Crystal & Symmetry & System & measured & Theory & Remark & Result \\
\hline
Rh2FeMgSc2 & No. 164 & - & - & PBEsol & - & crystal density 6.78 g cm⁻³; signed distance to the hull of all other phases (positive above) 187 meV/atom; total DOS at the Fermi energy 1.06 per eV per atom \\
Al15BeFe4Nb4 & No. 115 & - & - & r²SCAN & - & V/N 14.5 Å3/atom \\
Sc5PdH4 & P4/mmm & - & - & r²SCAN & - & relative mass loss Δm/m0 for the first H2 release step 1.20 % \\
Al2CuPN4 & No. 7 & - & - & r²SCAN & - & bulk modulus K 215 GPa \\
SnYON & No. 160 & - & - & HSE06 & - & calculated bandgap energy 2.33 eV \\
MnNi2GeO6 & No. 146 & - & - & r2SCAN+U & - & crystal density 6.01 g cm⁻³; signed distance to the hull of all other phases (positive above) 79 meV/atom \\
Y2Ge3N4 & No. 17 & - & - & r²SCAN & - & heat of formation -0.76 eV per atom \\
G-phase Al12Mn & - & - & - & r2SCAN+DMFT at 600 K with a fixed double counting, paramagnetic & - & paramagnetic DMFT band gap 0.0 eV; m*/m_DFT from DMFT 1.07; DMFT electronic specific heat coefficient per formula unit 6.4 mJ/(mol K²); maximum root-mean-square z component of the instantaneous local moment in DMFT 1.90 μB; largest long-lived local moment along one axis in paramagnetic DMFT 0.16 μB \\
Mn4Ta3Zr & No. 229 & double counting: fixed, bands: r2scan, kelvin: 600 & - & r2SCAN+DMFT at 600 K with a fixed double counting & - & percentage of magnetic-ion-derived states at the poorer edge of the DMFT gap Eg, reported as 0 if Eg is zero or set by a wide band 0.00 % \\
Ag4TeO5 & P-1 & (010) surface & - & r²SCAN & perhaps lowered by a distortion & surface formation energy 0.54 J/m^2 \\
IrSnTeSe6 & No. 149 & - & - & r2SCAN+rVV10 & - & crystal density 6.78 g cm⁻³; signed distance to the hull of all other phases (positive above) 241 meV/atom; cohesive energy (E_coh) 3.37 eV per atom; total DOS at the Fermi energy 0.76 per eV per atom \\
Fe3N3H2 & P1 & - & - & r²SCAN & - & bulk modulus K 57 GPa \\
Li4Cr3Nb2V3O16 & Cm & - & - & r2SCAN+U & - & V/N 10.2 Å3/atom \\
VPd2LaO6 & No. 133 & - & - & r²SCAN & - & calculated lowest direct bandgap 0.45 eV \\
GeBN2Cl & No. 1 & - & - & r2SCAN+rVV10 & - & heat of formation -0.89 eV per atom \\
KSiC11NF6 & No. 6 & - & - & HSE06 & - & calculated lowest direct bandgap 0.60 eV \\
HfGe2N4 & No. 194 & - & - & r²SCAN & - & V/N 12.7 Å3/atom \\
MnTcF6 & Pmn21 & - & - & r2SCAN+U & - & heat of formation -2.67 eV per atom \\
Mo2SiO6 & No. 4 & - & - & r²SCAN & - & V/N 11.5 Å3/atom \\
GaGdO2 & No. 10 & - & - & r²SCAN & the magnetic order is undecided & net magnetization 0.01 μB/atom \\
NaCd2InS4 & R32 & - & - & r2SCAN+rVV10 & - & crystal density 2.57 g cm⁻³; signed distance to the hull of all other phases (positive above) 274 meV/atom; cohesive energy (E_coh) 3.02 eV per atom \\
scheelite-type ScVO4 & I41/a & - & ScVO4 (I41/amd): volume 11.79 Å³/atom (296 K, diffraction) & r²SCAN & - & V/N 10.4 Å3/atom \\
SnCu4O4 & No. 71 & - & - & r2SCAN+rVV10 & - & calculated bandgap energy 0.18 eV \\
NbTcCo & Imma & - & - & r²SCAN & - & current spin polarization P (maximized over direction) 20 %; largest altermagnetic band splitting 0.99 eV; average altermagnetic spin splitting 0.187 eV; energy of the lowest non-altermagnetic order relative to the lowest altermagnetic order 41.4 meV per magnetic atom \\